Within GLLB-SC, ordered Mg0.5Hg0.5S (R3m) is found to have an electron effective mass of 0.16 electron masses.
Within WC, the (001) surface plane of perovskite magnesium metagermanate (5.0-Å-thick slab) is found to have an ionization energy of 6.2 eV.
The (11-20) surface plane of rhombohedral lanthanum gallium oxide (R-3c) (11.1-Å-thick slab) was studied in revPBE+D3(BJ), where its ionization energy equals 6.0 eV.
Within r2SCAN meta-GGA, a Ga_Sc^{0} center in Ga2 O8 Sc2 Si1 (C2/m) (39-site supercell, all Δμ = 0 relative to the elemental phases) (remark: doubtful: it includes the strain energy of another functional's geometry) is found to have a formation energy of 4.0 eV.
Within DFT (PBE), a V_Y^{0} center in In1 N4 Sc2 Y1 (R3m) (cell size N_atoms = 32) is found to have a mean outward shift of the defect site's first shell of neighbours of 0.135 Å and a largest shift of a host atom of 0.157 Å.
Within optB88-vdW, the (11-20) surface plane of ordered Cd0.8Zn0.2Te (R3m) (6.8-Å-thick slab) is found to have an ionization energy of 5.4 eV.
An isolated sheet of Cr3 Pt1 Se8 was studied in r2SCAN meta-GGA (remark: doubtful: it includes the strain energy of another functional's geometry), where its energy of mixing from CrSe2 and PtSe2 as such sheets equals 15.98 meV/atom.
Within DFT-LDA, a sheet of 3R-MoSSe (R3m) (2 layers) (remark: doubtful) is found to have an ionization energy of 4.9 eV.
Within GFN1-xTB (tight binding), C2 Ge3 Si4 Sn1 (Imm2) is found to have a density of states within about 0.4 eV of the Fermi level of 0.238 states/eV per atom, a highest zone-centre vibration of the computed cell of 643.9 cm⁻¹ and an energy of mixing from SnSi4Ge5 and SnSi4C5 in the Imm2 structure of 146.4 meV/atom.
Within r2SCAN meta-GGA, a Nb_Mo center in C2 Mo1 Si1 (P3m1) (11.1% Nb doping) is found to have a density of states within about 0.4 eV of the Fermi level of 0.298 states/eV per atom.
Within r2SCAN+rVV10, a V_Sn^{0} center in Nb1 S4 Sn1 (P2/m) (cell size N_atoms = 24) is found to have a density of states within about 0.4 eV of the Fermi level of 0.109 states/eV per atom.
A sheet of Sn3S4Se2 was studied in HSE06 hybrid DFT (remark: doubtful), where its ionization energy equals 6.6 eV.
β-tungsten diphosphide was studied in RPBE, where its calculated band gap equals 0.0 eV. Experiment gives it a band gap of 0 eV (a metal, no gap).
Within PET-OMat-S (machine-learned potential), the (100) surface plane of Ba1 Sn2 Zn2 (P4/nmm) (4.7-Å-thick slab) is found to have a surface energy of 0.5 J/m².
Within rev-vdW-DF2, an isolated sheet of Nb1 Se4 W1 (remark: doubtful: a reported test of magnetic order or of stability may not show what is said of it) is found to have a calculated band gap of 0.0 eV.
Within r2SCAN+rVV10, an Au_i^{0} center in Au1 In1 O2 (R-3m) (cell size N_atoms = 28) is found to have a density of states within about 0.4 eV of the Fermi level of 0.073 states/eV per atom.
Within WC, the (11-20) surface plane of α-elemental thallium (8.6-Å-thick slab) (remark: doubtful) is found to have a density of states within about 0.2 eV of the Fermi level of 0.435 states/eV per atom.
Within DFT (PBE), an isolated sheet of S4 Se4 Sn1 Ti1 W2 is found to have a density of states within about 0.4 eV of the Fermi level of 0.399 states/eV per atom and an energy of mixing from TiWS2Se2 and SnWS2Se2 as such sheets of 41.37 meV/atom.
An isolated sheet of beta-gallium monoselenide (P63/mmc) (3 layers thick) was studied in PBE+D3(BJ), where its cleavage energy equals 0.3 J/m².
The (100) surface plane of Ge2 Si2 Ti1 Zr1 (C2) (10.9-Å-thick slab) was studied in DFT-LDA, where its density of states within about 0.2 eV of the Fermi level equals 0.494 states/eV per atom.
The (100) surface of Ag2Tl2AsCl (Pmn21) (6.9 Å film) was studied in DFT (PBEsol) (remark: doubtful: it includes the strain energy of another functional's geometry), where its surface energy equals 0.3 J/m².
A Zn_Al center (9-fold site) in Al3 Ir2 Mn3 (P-6m2) (16.7% Zn doping) was studied in optB88-vdW (remark: doubtful: the average over energy may be far from the value at the Fermi level itself, and can even change the other way), where its spin polarisation near the Fermi level equals -15.84 %.
Within DFT-LDA, an isolated sheet of brucite MgH2O2 (P-3m1) (1L nanosheet) is found to have a cleavage energy of 0.7 J/m².
An O_i^{0} center in ordered Cd0.5Zn0.5O (Pmm2) (+1% biaxial strain in the (100) plane of the ordered structure, 32-atom supercell, referenced to the pure elements) was studied in SevenNet-l3i5 (machine-learned potential), where its formation energy equals 1.2 eV.